Sn4Si5Ge (Imm2) by SevenNet-l3i5 (machine-learned potential) -> arithmetic mean of the Voigt and Reuss shear moduli 25.80 GPa, E_VRH 67.60 GPa, highest Γ-point phonon frequency of the simulation cell 426.9 1/cm, alloy formation enthalpy from the Imm2 parent compounds Sn2Si3 and Sn2Ge3 2.833 meV atom⁻¹, Poisson's ratio (Hill) 0.310, Vickers hardness (empirical model) 3.895 GPa
GaNi2Cu2Zr (Imm2), -0.5% biaxial strain in the (001) plane by DFT-r2SCAN -> wavenumber of the lowest-lying optical phonon at the Brillouin zone centre (negative if imaginary) 74.69 1/cm
ordered GaP0.6Sb0.4 (R3m) by DFT-r2SCAN -> heat of formation -0.3 eV per atom
Hf3SiO8 (P-43m) by DFT-PBEsol -> Poisson's ratio (Hill) 0.326, longitudinal wave velocity of the polycrystalline aggregate 6.438 km/s, S-wave velocity of the polycrystalline material 3.273 km/s, Debye temperature ΘD from the average sound velocity 503.2 K
Zn2BeMnO4 (I-42m) by SevenNet-l3i5 (machine-learned potential) -> volume per atom 11 A^3/atom
In2S2Te (R3m) by LDA (VWN) -> calculated band gap Eg 0.0 eV
AlGa2P2As (Cm) by vdW-DF3-opt1 (remark: doubtful: it includes the strain energy of another functional's geometry) -> heat of formation -0.4 eV per atom
HfSnTe4 (I-4) by PET-OMAD-S (machine-learned potential) -> volume per atom 36 A^3/atom
WV4Ti (F-43m), +1% biaxial strain in the (001) plane by DFT-r2SCAN -> electronic DOS in a window of about ±0.2 eV centered on the Fermi energy 1.561 states/eV per atom, strain energy 1.609 meV atom⁻¹, mean biaxial stress (tension positive) 1.934 GPa
Fe5Al3 (Im-3m) by OFR2 -> volume per atom 11 A^3/atom
TaTi3C4 (Cmmm) by LAK -> electronic DOS in a window of about ±0.2 eV centered on the Fermi energy 0.202 states/eV per atom
PtFeSrP2 (I-4m2) by LAK -> heat of formation -0.6 eV per atom
YMg5 (Cmmm), +2.4% shear strain between [001] and [100] by DFT-HSE06 -> wavenumber of the lowest-lying optical phonon at the Brillouin zone centre (negative if imaginary) 136.9 1/cm
ordered Cd0.4Zn0.6S0.8Se0.2 (I-4m2) by DFT-PBEsol -> volume per atom 22 A^3/atom
KHBr2 (R-3m) by DFT-PBEsol -> K0 10 GPa
TiW2Pt2Al3 (P4mm) by HISS+SOC -> volume per atom 15 A^3/atom
AlCoIrTa (R3m) by DFT-r2SCAN -> highest spin moment of any atom 1.661 Bohr magnetons
BaCa2MgSi2O8 (P-3) by DFT (LDA) -> volume per atom 12 A^3/atom; vs experiment: volume = 12.38 Å³/atom (diffraction)
Te2P2Se (R-3m) by r2SCAN+D3(BJ) -> volume per atom 24 A^3/atom
PbMg2SiSb4 (I-4), -0.8% biaxial strain in the (001) plane by vdW-DF2 -> volume per atom 36 A^3/atom
monoclinic BiBa2SbO6, +3% uniaxial strain along [100], other dimensions held by M06-SX -> calculated band gap Eg 3.1 eV
CuAu3 (Cmmm) by WC -> electronic DOS in a window of about ±0.2 eV centered on the Fermi energy 0.303 states/eV per atom, mean Fermi velocity ⟨vF⟩ 10.60 10⁵ m/s
ordered In0.5Ga2.5BSb4 (R3m), -3% uniaxial strain along [11-20], other dimensions held by DFT-PBEsol -> strain energy 7.982 meV atom⁻¹, uniaxial stress σ (positive in tension) -3.216 GPa
Ti6AgAu (Pm-3) by DFT-PBEsol -> calculated band gap Eg 0.0 eV
Cs2Mg2PAs (P4mm) by DFT-r2SCAN (remark: doubtful) -> hole effective mass (harmonic mean over directions) 0.824 m0
SnSrK2S4 (I-42m), -4.5% biaxial strain in the (001) plane, other dimensions held by DD-PBE0 -> calculated band gap Eg 4.0 eV
RbLiBr2 (Immm), at 1.5 GPa by DFT-r2SCAN -> wavenumber of the lowest-lying optical phonon at the Brillouin zone centre (negative if imaginary) 37.93 1/cm, mean clamped-ion dielectric constant 2.705, isotropically averaged refractive index n(λ → ∞) 1.645
MgGa2HfO6 (R3), -1.2% uniaxial strain along [11-20] by DFT-r2SCAN -> strain energy 1.103 meV atom⁻¹, uniaxial stress σ (positive in tension) -2.782 GPa
SnTi2Se6 (P-3m1), on the lattice of Hf2SnSe6 by PBEsol+DMFT -> calculated band gap Eg 0.2 eV
LiBaP (P63/mmc) by DFT-r2SCAN -> highest Γ-point phonon frequency of the simulation cell 355.6 1/cm
CaBr2 (calcium dibromide) (R-3m) by rev-vdW-DF2 (remark: without LO-TO splitting) -> maximum zone-center phonon frequency (no LO-TO splitting) 215 1/cm
BaAg2SnS2Se2 (C2), -2% biaxial strain in the (001) plane by DFT-HSE06 -> unit cell dimension a 10.67 Å, cell length b 7.290 Å, unit-cell parameter c 7.036 Å, calculated density 5.414 g cm⁻³, average nearest-neighbour interatomic distance 2.564 Å, distance from silver to the closest atom in its first coordination shell 2.477 Å